How well do first-principles methods describe ramsdellite MnO2 (Pnma)?

Density
- calculated, r2SCAN+rVV10: 4.94 g/cm³
- calculated, DFT-r2SCAN: 4.88 g/cm³
- calculated, r2SCAN+U: 4.83 g/cm³
- calculated, r2SCAN+U+rVV10: 4.9 g/cm³
- calculated, DFT-PBE: 4.709 g/cm³
- calculated, DFT-PBEsol: 4.921 g/cm³
- lab: 4.84 g/cm³ (ramsdellite, calculated from X-ray cell)
- lab: 4.87 g/cm³ (ramsdellite, X-ray density)
- lab: 4.83 g/cm³ (ramsdellite, measured specific gravity)

Volume
- calculated, r2SCAN+U: 9.97 Å³/atom
- calculated, DFT-PBE: 10.22 Å³/atom
- calculated, DFT-r2SCAN: 9.87 Å³/atom
- calculated, r2SCAN+rVV10: 9.73 Å³/atom
- calculated, SevenNet-l3i5 (machine-learned potential): 10.6 Å³/atom
- calculated, DFT-PBEsol: 9.778 Å³/atom
- calculated, r2SCAN+U+rVV10: 9.82 Å³/atom
- calculated, MACE-MPA-0 (machine-learned potential): 10.71 Å³/atom
- lab: 9.87 Å³/atom (diffraction)
- lab: 9.96 Å³/atom (diffraction)
- lab: 9.85 Å³/atom (diffraction)

Formation energy
- calculated, r2SCAN+U+rVV10: -1.835 eV/atom
- calculated, DFT-PBEsol: -1.776 eV/atom
- calculated, r2SCAN+rVV10: -2.058 eV/atom
- calculated, DFT-r2SCAN: -1.998 eV/atom
- calculated, DFT-PBE: -1.681 eV/atom
- calculated, r2SCAN+U: -1.832 eV/atom
- lab: -520.1 kJ/mol, or -1.797 eV/atom (formation enthalpy, orthorhombic, 298 K)